First-principles data

Cd1 F6 Mo1 (space group R$\bar{3}$) by PBEsol0 => calculated E$_g$ 2.96 eV
Bi1 Fe1 O6 Tl2 (space group R3) by r2SCAN+rVV10 (remark: not the ground state) => calculated E$_g$ 0.65 eV
Hf3 O18 Ti3 Y4 (space group Cm) by GW (G₀W₀@r2SCAN) => calculated E$_g$ 4.42 eV
Nb1 Pd4 Ta1 (space group Cmmm), (001) in-plane biaxial strain of -1% by PBEsol => calculated E$_g$ 0.00 eV
B4 Hf3 (space group Immm), under 15 GPa by r2SCAN+SOC => calculated E$_g$ 0.00 eV
Fe2IrRh3Pt3 (space group Cm), +0.5% biaxial strain in the (010) plane by HSE06 (remark: not the ground state) => calculated E$_g$ 0.00 eV
Cr10 Mn1 W1 (space group P$\bar{1}$) by r2SCAN => calculated E$_g$ 0.00 eV
Mg2 S4 Sn1 (space group Cmc2$_1$) by GW (G₀W₀@HSE06) => calculated E$_g$ 2.07 eV; vs measured: Mg2 S4 Sn1 (orthorhombic, Pnma): band gap = 2.05 eV (approximate)
Al5 As1 N3 P1 (space group Imm2), (010) biaxial strain, ε$_∥$ = +1%, ε$_⊥$ = 0 by HSE06 => calculated E$_g$ 0.39 eV
Br1 Hg1 I1 (space group Cmc2$_1$), under 4 GPa by HSE06+D3 => calculated E$_g$ 2.03 eV; vs measured: Br1 Hg1 I1 (alloy, Cmc21) at ambient pressure: band gap = 2.7 eV (approximate absorption edge from UV-vis diffuse reflectance)
O4 Pb2 Ti1 (space group I4/mmm) by RS-DDH => calculated E$_g$ 2.34 eV
Cs2InCl5 (space group P4/mmm), -0.5% uniaxial strain along [100] by HSE06 => calculated E$_g$ 4.38 eV
SbSO (space group I4/mmm), on the lattice of SbSeO by MS0 => calculated E$_g$ 0.48 eV
Ge2 Se2 Sn1 Te2 (space group C2/m) by HSE12s => calculated E$_g$ 0.00 eV
Ba4 Mg1 Sn4 Sr3 (space group Pm) by GW (G₀W₀@r2SCAN) => calculated E$_g$ 0.50 eV
Hf1 Mn2 S8 Zr2 (space group C2/m) by PBEsol => calculated E$_g$ 0.00 eV
1T-NbSe2 (space group P-3m1), +1.2% uniaxial strain along [11-20] by rVV10 => calculated E$_g$ 0.00 eV; vs measured: unstrained NbSe2 (2H, P63/mmc): band gap = 0 eV (a metal, no gap)
Cr2 Mg2 O7 (space group C2/m), spiral order, spins rotating in 120° steps by BLYP+U => calculated E$_g$ 0.32 eV
In1 La1 O6 Pt1 (space group P312) by optB88-vdW => calculated E$_g$ 0.00 eV
As8 Au4 Ba1 Sr5 Zn4 (space group C2/m), under 2 GPa by HSE06 => calculated E$_g$ 0.00 eV
Hf3ZrS8 (space group P2/m) by r2SCAN50 => calculated E$_g$ 4.20 eV
As1 Ba1 Cu1 F1 (space group P4/nmm) by HSEsol => calculated E$_g$ 0.00 eV
Y2BiO2 (space group I4/mmm), at 2.5 GPa by PBEsol => calculated E$_g$ 0.00 eV; vs measured: Y2BiO2 (I4/mmm) at ambient pressure: band gap = 0 eV (a metal, no gap)
Ru6PtNi2 (space group P-3m1), at 3 GPa by HSE06 => calculated E$_g$ 0.00 eV
Mn5Ni (space group Amm2), +2% uniaxial strain along [010] by r2SCAN => calculated E$_g$ 0.00 eV
Co1 In1 Re1 (space group I4mm) by PBEsol+SOC => calculated E$_g$ 0.00 eV
Cd2 S1 Te1 (space group I$\bar{4}$2d) by DD-RSH-CAM => calculated E$_g$ 1.68 eV
MnPt2Co3 (space group C2/m), +1.5% uniaxial strain along [010] by HISS => calculated E$_g$ 0.00 eV
Al1 As8 Ga4 In3 (space group Pm), (010) in-plane biaxial strain of +1% by HSE06 => calculated E$_g$ 0.57 eV
C$_2$H$_{10}$N$_2$OS$_3$W (space group P2$_1$/c) by MN12-SX => calculated E$_g$ 3.53 eV
Ba4 Cd1 O5 (space group I4/m) by PBEsol => calculated E$_g$ 2.10 eV
Co5 Ni2 Pd1 Pt2 (space group P4/mmm) by r2SCAN => calculated E$_g$ 0.00 eV